We ran DD-RSH-CAM on ordered In0.5Al0.5P0.25As0.75 (P-4m2) and found that its theoretical max. energy gap near EF is 1.708 eV and its theoretical occupied-unoccupied gap is 1.708 eV. We ran HISS on Cd4Zn3SeS6 (C2) (intermediate pair) and found that its theoretical max. energy gap near EF is 2.695 eV and its theoretical occupied-unoccupied gap is 2.695 eV. We ran DFT-PBEsol on GaAl6P3As4 (Imm2) and found that its theoretical max. energy gap near EF is 1.333 eV and its theoretical occupied-unoccupied gap is 1.333 eV. We ran DFT-r2SCAN on neutral interstitial manganese in InMnVF6 (P312) (27-atom host supercell) and found that its theoretical max. energy gap near EF is 1.321 eV and its theoretical occupied-unoccupied gap is 0.000 eV. When a 2D sheet of Ge2O3 is calculated with DFT (LDA), the theoretical max. energy gap near EF is 3.781 eV and the theoretical occupied-unoccupied gap is 3.781 eV. We ran GW (G₀W₀@PBEsol) on Pb7S2Se2Te3 (P-1) and found that its theoretical max. energy gap near EF is 0.669 eV and its theoretical occupied-unoccupied gap is 0.669 eV. When a neutral thallium antisite on the cobalt site in TlCoCl3 (P63/mmc) (30-atom host supercell) is calculated with DFT-HSE06 (remark: doubtful), the theoretical max. energy gap near EF is 1.884 eV. We ran HISS on a neutral vacant sulfur site in BaFeS2O8 (P-3) (36-atom host supercell) (remark: doubtful) and found that its theoretical max. energy gap near EF is 1.817 eV, its theoretical occupied-unoccupied gap is 1.057 eV, its M_tot per cell is 12 μB and its largest atomic spin magnetic moment is 3.657 μB. We ran HSE06+D3(BJ) on phosphorus at the sulfur position in AlSCl (C2/m) (substituted fraction x = 1/12) and found that its theoretical max. energy gap near EF is 2.453 eV, its theoretical occupied-unoccupied gap is 1.958 eV, its M_tot per cell is 1 μB and its largest atomic spin magnetic moment is 0.350 μB. We ran DFT-HSE06 on Mg2C3 (P21/c) and found that its theoretical max. energy gap near EF is 2.452 eV and its theoretical occupied-unoccupied gap is 2.452 eV. We ran DFT-r2SCAN on Ca2Mn2O2SSe (P1) and found that its theoretical max. energy gap near EF is 2.404 eV and its theoretical occupied-unoccupied gap is 2.404 eV. We ran mTASK on a neutral vacant iron site in filled skutterudite ThFe4P12 (34-atom host supercell) and found that its theoretical max. energy gap near EF is 0.590 eV and its theoretical occupied-unoccupied gap is 0.000 eV. We ran DFT-HSE06 on PbTe2 (Pa-3) and found that its theoretical max. energy gap near EF is 0.754 eV and its theoretical occupied-unoccupied gap is 0.754 eV. We ran DFT-HSE06 on a neutral P-on-As antisite (next to 4 In) in In7GaP4As4 (Pmm2) (32-atom cell) and found that its theoretical max. energy gap near EF is 0.930 eV and its theoretical occupied-unoccupied gap is 0.930 eV. We ran r2SCANh+SOC on titanium at the lead position in α-PbO (P4/nmm) (substituted fraction x = 1/16) and found that its theoretical max. energy gap near EF is 1.744 eV and its theoretical occupied-unoccupied gap is 0.315 eV. In experiments on undoped PbO (litharge (α, tetragonal), P4/nmm), the band gap is 1.9 eV. When a neutral P-on-In antisite (site 4 of 6) in In6Al2P7Sb (R3m) (48-atom cell) is calculated with DFT-HSE06, the theoretical max. energy gap near EF is 0.837 eV and the theoretical occupied-unoccupied gap is 0.837 eV. When a neutral vacant antimony site in Rb4Au2SbBi (Amm2) (32-atom host supercell) is calculated with DFT-HSE06 (remark: doubtful: the moment doesn't fit the electron count, so bands are partly filled on this k-mesh), the theoretical max. energy gap near EF is 0.776 eV, the theoretical occupied-unoccupied gap is 0.000 eV, the M_tot per cell is 0.750 μB and the largest atomic spin magnetic moment is 0.026 μB. We ran DFT-HSE06 on Rb3CrO8 (I-42m) and found that its theoretical max. energy gap near EF is 4.000 eV, its theoretical occupied-unoccupied gap is 4.000 eV and its largest atomic spin magnetic moment is 1.233 μB. When Pb substituting for Sn in Mg2SnSiP4 (I-4) (1 in 8) is calculated with DFT-HSE06, the theoretical max. energy gap near EF is 2.150 eV and the theoretical occupied-unoccupied gap is 2.150 eV. We ran r2SCAN+rVV10 on corundum-type In2S3 and found that its theoretical max. energy gap near EF is 1.080 eV and its theoretical occupied-unoccupied gap is 1.080 eV. Measurements on In2S3 (beta, tetragonal, I41/amd) find a band gap of 2.0 eV (single crystal, optical absorption). When Zr substituting for In (6-fold site) in brownmillerite Sr2In2O5 (Ima2) (1 in 8) is calculated with DFT-HSE06, the theoretical max. energy gap near EF is 2.981 eV and the theoretical occupied-unoccupied gap is 0.000 eV. When a neutral antimony antisite on the silver site in FrRb2Ag3Sb2 (R-3m) (32-atom host supercell) is calculated with DFT-HSE06 (remark: doubtful: the moment doesn't fit the electron count, so bands are partly filled on this k-mesh), the theoretical max. energy gap near EF is 0.682 eV, the theoretical occupied-unoccupied gap is 0.000 eV, the M_tot per cell is 1 μB and the largest atomic spin magnetic moment is 0.345 μB. When germanium at the silicon position in CaSiN2 (I-42d) (substituted fraction x = 1/16) is calculated with DFT-r2SCAN, the theoretical max. energy gap near EF is 4.466 eV and the theoretical occupied-unoccupied gap is 4.466 eV. As measured, undoped CaSiN2 (orthorhombic, Pbca) has an optical gap of 4.16 eV (powder, diffuse reflection spectrum). We ran HISS on Ba2MgB2O6 (R-3m) and found that its theoretical max. energy gap near EF is 7.647 eV and its theoretical occupied-unoccupied gap is 7.647 eV.